{"formula": "magnesium telluride", "sg": "Fm3̄m", "xc": "HSE06+D3", "cell volume per atom [Å³/atom]": 25.5, "experimental value": "MgTe (P63mc): volume = 33.00 Å³/atom (diffraction)"}
{"formula": "NiAu2CuSn4", "sg": "C2/m", "xc": "GGA-PBEsol", "cell volume per atom [Å³/atom]": 19.7}
{"formula": "V₃C", "sg": "Pnma", "xc": "GFN1-xTB (tight binding)", "remark": "doubtful: it relaxed to a cell whose proportions differ from the given one's by over 8%", "cell volume per atom [Å³/atom]": 11.6}
{"formula": "USbSe", "sg": "P4/nmm", "xc": "PET-OMat-S (machine-learned potential)", "cell volume per atom [Å³/atom]": 25.1, "experimental value": "volume = 25.20 Å³/atom (diffraction)"}
{"formula": "MgCdHg₂Se₄", "sg": "P1̄", "case": "+2.4% isotropic strain within the (010) plane", "xc": "r²SCAN", "cell volume per atom [Å³/atom]": 27.7}
{"formula": "AlIn₂Sb₃", "sg": "Imm2", "case": "[100] axis strained uniaxially by +1%", "xc": "GGA-PBEsol", "cell volume per atom [Å³/atom]": 25.9}
{"formula": "La3IrNi2Pb3", "sg": "P-62m", "case": "-2.25% biaxial strain in the (0001) plane", "xc": "r²SCAN", "cell volume per atom [Å³/atom]": 23.0}
{"formula": "MoCu12", "sg": "Im-3", "xc": "PET-OMat-S (machine-learned potential)", "cell volume per atom [Å³/atom]": 12.8}
{"formula": "Au₄SnGeSb₂", "sg": "Cmmm", "xc": "PET-MAD-S 1.6 (machine-learned potential)", "cell volume per atom [Å³/atom]": 22.3}
{"formula": "ZrNb3Os", "sg": "R3m", "xc": "GGA-PBEsol", "cell volume per atom [Å³/atom]": 17.1}
{"formula": "Zr₄Pd₄In₂BiSb", "sg": "I4̄", "case": "+0.5% isotropic strain within the (001) plane", "xc": "HSE", "cell volume per atom [Å³/atom]": 21.6}
{"formula": "Hg₃CdSe₂Te₂", "sg": "R3m", "xc": "PET-OMat-S (machine-learned potential)", "cell volume per atom [Å³/atom]": 33.7}
{"formula": "Ta₂NbTe₄", "sg": "Pm", "xc": "r²SCAN", "cell volume per atom [Å³/atom]": 26.3}
{"formula": "Zr₄HfAlN₆", "sg": "C2/m", "case": "-0.5% isotropic strain within the (001) plane", "xc": "HSE", "cell volume per atom [Å³/atom]": 12.7}
{"formula": "Ti₃TaC₂N₂", "sg": "R3̄m", "case": "+1.5% isotropic strain within the (101̄0) plane", "xc": "PET-OMAD-S (machine-learned potential)", "cell volume per atom [Å³/atom]": 10.1}
{"formula": "MgV₅O₁₂", "sg": "C2", "case": "[100] axis strained uniaxially by +2%", "xc": "GGA-PBEsol", "cell volume per atom [Å³/atom]": 13.2}
{"formula": "La₃Ni₂", "sg": "I4/mmm", "xc": "SevenNet-l3i5 (machine-learned potential)", "cell volume per atom [Å³/atom]": 25.4}
{"formula": "HfNi₄Cd", "sg": "F4̄3m", "xc": "GGA-PBEsol", "cell volume per atom [Å³/atom]": 13.0}
{"formula": "ZrTa₂SnSe₈", "sg": "P2/m", "case": "[010] axis strained uniaxially by +1%", "xc": "r²SCAN+rVV10", "cell volume per atom [Å³/atom]": 24.8}
{"formula": "Sr2HfNiO6", "sg": "P4/mmm", "case": "-2.25% biaxial strain in the (110) plane", "xc": "r²SCAN", "cell volume per atom [Å³/atom]": 12.2}
{"formula": "Sc₃NiZn₂", "sg": "P3̄m1", "case": "at 12 GPa", "xc": "vdW-DF2", "cell volume per atom [Å³/atom]": 16.5}
{"formula": "PbGe₉", "sg": "I4̄m2", "case": "+0.5% isotropic strain within the (100) plane", "xc": "MACE-MPA-0 (machine-learned potential)", "cell volume per atom [Å³/atom]": 25.1}
{"formula": "Cu₃AsS₃Se", "sg": "Aem2", "xc": "r²SCAN", "cell volume per atom [Å³/atom]": 18.9}
{"formula": "chromium diarsenide", "sg": "Pnn2", "case": "at 7.5 GPa", "xc": "GGA-PBEsol", "cell volume per atom [Å³/atom]": 15.9}
{"formula": "TiFe2In", "sg": "P4/mmm", "xc": "GGA-PBEsol", "cell volume per atom [Å³/atom]": 13.5}
{"formula": "Li₂SnI₄", "sg": "P1", "case": "P1 chemical order, 62% hetero-pairs", "xc": "PET-OMAD-S+D3(BJ) (machine-learned potential)", "cell volume per atom [Å³/atom]": 30.2}
{"formula": "Ti3Ta3C4", "sg": "P3m1", "xc": "optPBE-vdW", "cell volume per atom [Å³/atom]": 13.0}
{"formula": "Pd₃Ni₂", "sg": "C2/c", "case": "spins antiparallel between neighbouring (001) planes", "xc": "GGA-PBEsol", "cell volume per atom [Å³/atom]": 13.0}
{"formula": "antifluorite K2O", "sg": "Fm-3m", "xc": "AM05", "cell volume per atom [Å³/atom]": 21.9, "experimental value": "volume = 22.22 Å³/atom (diffraction)"}
{"formula": "SrGaSiH", "sg": "P3m1", "xc": "rev-vdW-DF2", "cell volume per atom [Å³/atom]": 18.6, "experimental value": "volume = 19.00 Å³/atom (diffraction)"}
{"formula": "Pb₂CuO₂ClBr", "sg": "I4mm", "xc": "AM05", "cell volume per atom [Å³/atom]": 19.3}
{"formula": "thiocarbamide", "sg": "P2₁2₁2", "xc": "r²SCAN+D3(BJ)", "cell volume per atom [Å³/atom]": 10.4}